Calculated properties

Calculations on GaIn2P2As in P3m1 with DFT (PBE) yield a volume of 26 Å³ per atom. Calculations on an isolated sheet of NiIBr with HSEsol (remark: doubtful) yield an electron affinity of 3.8 eV. With revPBE, we obtain for Mn3Ge in Pm-3m (on the lattice of Ni3Ge) a magnetic moment of 1.3 μB per atom. Measurements on unstrained Mn3Ge (D0_22, I4/mmm) find a saturation moment per atom of 0.23 μB (298 K, composition Mn3.4Ge). With DFT (PBE), we obtain for Cu4WTi in F-43m, #216 a magnetic moment of 0.3 μB per atom. Calculations on Al4InSb5 in R3m, #160 with MACE-MPA-0 (machine-learned potential) yield a volume of 31 Å³ per atom. With DFT (PBE), we obtain for antifluorite sodium sulphide in Fm-3m, #225 (under biaxial strain of -1.6% in the (001) plane) (remark: without LO-TO splitting) a highest zone-center phonon of 210 cm⁻¹. Calculations on FeMg3Si2O8 in Pmc21, #26 with RPBE yield a magnetic moment of 0.3 μB per atom. With PET-OMat-S (machine-learned potential), we obtain for ZnCdMg2S4 in Pm, #6 a lowest optical phonon at the zone centre (negative if imaginary) of 55.88 cm⁻¹. With r2SCAN meta-GGA, we obtain for Nb2TaP3 in Fdd2, #43 (sheared by +4.5% between the [010] and [001] axes) a mean distance to the nearest neighbour of 2.509 Å, a shortest distance from P to its first shell of neighbours of 2.508 Å and a longest distance from P to its first shell of neighbours of 2.564 Å. Calculations on Mn3FeTe4 in C2/m, #12 with r2SCAN meta-GGA yield a largest spin moment on one atom of 4.256 μB. Calculations on CrMoO6 in Amm2, #38 (under biaxial strain of -0.75% in the (001) plane) with r2SCAN meta-GGA yield a computed band gap of 1.8 eV. Calculations on a sheet of GeBi2Te4 with DFT (PBEsol) (remark: doubtful) yield an electron affinity of 4.8 eV. With PBE+U, we obtain for rutile-type vanadium(II) fluoride (under biaxial strain of +0.5% in the (001) plane) an electron effective mass of 0.53 electron masses. With DFT (PBEsol), we obtain for NbHfCaKO6 in F-43m, #216 a density of 5.697 g/cm³, a mean distance to the nearest neighbour of 2.155 Å, a lattice constant a of 8.045 Å and a mean distance from the Hf site to its 6 nearest neighbours of 2.049 Å. With DFT-LDA, we obtain for Sn2GeSiO8 in Cmm2, #35 a computed band gap of 1.1 eV. Calculations on Pr2EuLi4Si4 in Immm, #71 with PBE+U yield a formation energy of -0.5 eV per atom. Calculations on SiSn in P3m1, #156 with PW91 yield a computed band gap of 0.3 eV. With DFT (PBE), we obtain for rutile vanadium dioxide (moments aligned ferromagnetically) a volume of 10 Å³ per atom. Experiment gives VO2 (P42/mnm) a volume of 9.77 Å³/atom (diffraction). With PBE+D3(BJ), we obtain for Zr2SSe3 in P-3m1 a formation energy of -1.4 eV per atom. With DFT-LDA, we obtain for SnTiTe4 in Imma, #74 a density of states within about 0.4 eV of the Fermi level of 0.597 states/eV per atom. Calculations on ZnMgO2 in P3m1, #156 (under biaxial strain of -1% in the (0001) plane) with PBE+D3 yield an energy relative to the unstrained cell of 1.747 meV/atom and a mean in-plane stress, positive in tension of -2.032 GPa. With MACE-MPA-0 (machine-learned potential), we obtain for eta2-AlCu in C2/m (+3% uniaxial strain along [001]) an energy relative to the unstrained cell of 5.190 meV/atom and a uniaxial stress, positive in tension of 3.833 GPa. Calculations on Zn5Ce in P6/mmm, #191 with DFT-LDA yield a largest spin moment on one atom of 0.531 μB. Calculations on Pb6OS5 in C2/m, #12 with DFT (PBE) yield a hole mass (harmonic mean over directions) of 0.154 m_e.